Computed values

With MACE-MPA-0 (machine-learned potential), we obtain for orthorhombic SnIn3Au2Pd2 (#38) (uniaxial strain ε = -1.2% along [001]) a volume of 20.5 Å³/atom.

Calculations on cubic AlSb (#216) with DFT-PBE (remark: without LO-TO splitting) yield a top optical phonon of 305 cm-1. When it is measured, the highest zone-centre phonon is 319 cm⁻¹ (infrared reststrahlen reflectivity).